In experiments on KVHBP2O9 (P-1), the volume is 11.39 Å³/atom (295 K, diffraction). According to r²SCAN+U, KVHBP2O9 (space group P-1) has an average volume per atom of 11 A^3/atom. According to r²SCAN, Ag4Au5 (space group I4/mmm) has an average volume per atom of 17 A^3/atom. At the r²SCAN+U level, Pu(SO4)2 (space group #146) shows an average volume per atom of 16 A^3/atom. According to r²SCAN, Sc4MgPt5 (space group #123) has an average volume per atom of 17 A^3/atom. In experiments on Sn3(PO4)2 (P21/c), the volume is 16.85 Å³/atom (diffraction). According to r²SCAN, Sn3(PO4)2 (space group C2/c) has an average volume per atom of 16 A^3/atom. At the r²SCAN level, Ba7Sc(BO3)6 (space group #148) shows an average volume per atom of 15 A^3/atom. According to r²SCAN, RbTcF5 (space group #15) has an average volume per atom of 17 A^3/atom. At the r²SCAN+rVV10 level, K3CeBi2Se6 (space group #12) shows an average volume per atom of 30 A^3/atom. At the r²SCAN+rVV10 level, C14H15BrO4S (space group P-1) shows an average volume per atom of 10 A^3/atom. At the r²SCAN level, Sr2Ag3Sn (space group #26) shows an average volume per atom of 27 A^3/atom. According to r²SCAN+rVV10, Li2Ba2ThS5 (space group #12) has an average volume per atom of 25 A^3/atom. According to r²SCAN, Ni3ZnAl2 (space group #123) has an average volume per atom of 12 A^3/atom. At the r²SCAN level, SrCu2SbAs (space group P4/nmm) shows an average volume per atom of 21 A^3/atom. At the r²SCAN+rVV10 level, MgIn3Bi (space group #2) shows an average volume per atom of 26 A^3/atom. According to r²SCAN, DyMo6Se8 (space group R-3) has an average volume per atom of 21 A^3/atom. At the r²SCAN level, Ca5Pd2In (space group #140) shows an average volume per atom of 28 A^3/atom.